Simulation summary

* hexagonal gallium iron oxide (FeGaO3) (P63/mmc, hexagonal), ferromagnetic alignment: HSE06 calculated band gap 3.13 eV; vs observed: FeGaO3 (orthorhombic Pna21): band gap 2.2 eV (powder, 300 K, UV-vis diffuse reflectance)
* tetragonal Mg2CuInS4 (I-42m, tetragonal): PBE0 calculated band gap 3.16 eV